| formula | space group | system | theory | calculated minimum direct band gap [eV] | lab value |
|---|---|---|---|---|---|
| 1T-zirconium(IV) selenide | - | geometry: r2SCAN-rVV10 | HSE06 | 1.80 | smallest direct gap = 1.61 eV |
| chalcopyrite ZnGeP2 | I-42d | on the r2SCAN structure | HSE06 | 2.04 | smallest direct gap = 2.34 eV (300 K, reflectance spectra) |